Q: What does SevenNet-0 (machine-learned potential) give for Rb2CdF4 [I4/mmm] (+0.8% biaxial strain in the (001) plane)?
A: The atomic volume is 20.7 Å^3/atom.

Q: What does PBEsol give for SrLaIr2P2 [P-3m1]?
A: The atomic volume is 20.7 Å^3/atom.

Task: estimate the PET-OMAD-S (machine-learned potential) result for SrMgGa4 [P-6m2].
Answer: atomic volume 20.6 Å^3/atom

Task: estimate the LDA result for Mo3Se4Te2 [P-3m1].
Answer: atomic volume 21.0 Å^3/atom

Task: estimate the PBEsol result for Al4Pt2GaSi [P-6m2].
Answer: atomic volume 15.9 Å^3/atom

Task: estimate the PET-OMat-S (machine-learned potential) result for AgCuHgSiTe4 [I-4].
Answer: atomic volume 30.5 Å^3/atom

Task: estimate the HSE06 result for LaScNi2Sn2 [P-3m1].
Answer: atomic volume 20.9 Å^3/atom

Q: What does PET-MAD-S 1.6 (machine-learned potential) give for Zr3CuAu2Ga3Sn3 [P-1] (-2% biaxial strain in the (010) plane)?
A: The atomic volume is 18.3 Å^3/atom.

Q: What does r²SCAN+rVV10 give for VClBr3 [Pmn21] (at 3 GPa)?
A: The atomic volume is 26.6 Å^3/atom.

Q: What does HISS+SOC give for Sr2GaSi3 [Pmm2]?
A: The atomic volume is 23.0 Å^3/atom.

Q: What does HISS give for In2Al2As3Sb [R3m] (+3% uniaxial strain along [1-100])?
A: The atomic volume is 27.1 Å^3/atom.

Q: What does GFN1-xTB (tight binding) give for YGa3N4 [I-42m]?
A: The atomic volume is 11.4 Å^3/atom.

Task: estimate the PET-MAD-S 1.6 (machine-learned potential) result for Pt5InGa [P4/mmm].
Answer: atomic volume 16.4 Å^3/atom

Q: What does r2SCAN give for SrSn4S5 [Immm]?
A: The atomic volume is 25.3 Å^3/atom.

Task: estimate the PBEsol result for NiAs-type IrSn [P6_3/mmc].
Answer: atomic volume 19.2 Å^3/atom
Experimentally, it has a volume of 19.05 Å³/atom (diffraction).

Task: estimate the r2SCAN result for LaYPtPd [F-43m].
Answer: atomic volume 23.0 Å^3/atom

Task: estimate the PBEsol result for PtAg3 [Pm-3m] (+3% uniaxial strain along [111]).
Answer: atomic volume 16.3 Å^3/atom

Q: What does rSCAN give for RhPdZnAl [P4mm] (at 12 GPa)?
A: The atomic volume is 12.9 Å^3/atom.

Q: What does PBEsol give for LiAlSe2 [R-3m]?
A: The atomic volume is 18.4 Å^3/atom.

Task: estimate the PBEsol result for Ta3Cr [P4/mmm] (-2% biaxial strain in the (100) plane).
Answer: atomic volume 15.8 Å^3/atom

Q: What does HSE06 give for Cs2PbCl4Br2 [I4/mmm]?
A: The atomic volume is 36.1 Å^3/atom.

Task: estimate the PET-MAD-S 1.6 (machine-learned potential) result for WTaRu6 [P-6m2].
Answer: atomic volume 14.2 Å^3/atom

Q: What does rMS-RPBEl give for IrPO4 [I4_1md]?
A: The atomic volume is 9.7 Å^3/atom.

Task: estimate the MACE-MPA-0 (machine-learned potential) result for Ag3SbTe4 [C2/m].
Answer: atomic volume 27.4 Å^3/atom

Task: estimate the r²SCAN+rVV10 result for HgSiAsH [P3m1].
Answer: atomic volume 22.5 Å^3/atom

Q: What does PET-OMat-S (machine-learned potential) give for Al2S3 [I41md]?
A: The atomic volume is 24.5 Å^3/atom.

Q: What does LDA give for MgCd2S3 [I-4m2]?
A: The atomic volume is 23.1 Å^3/atom.

Q: What does LDA give for RbK2InCl4 [P2/m]?
A: The atomic volume is 29.7 Å^3/atom.

Q: What does LAK give for TaMn [Pm-3m]?
A: The atomic volume is 14.8 Å^3/atom.

Task: estimate the SCAN result for TaW2MoAs4 [Pmm2].
Answer: atomic volume 16.1 Å^3/atom

Q: What does vdW-DF-cx give for NaYRuH6 [F-43m] (-1.6% biaxial strain in the (111) plane)?
A: The atomic volume is 9.2 Å^3/atom.

Task: estimate the SevenNet-l3i5 (machine-learned potential) result for Pb3CdSn2S6 [C2/m].
Answer: atomic volume 25.9 Å^3/atom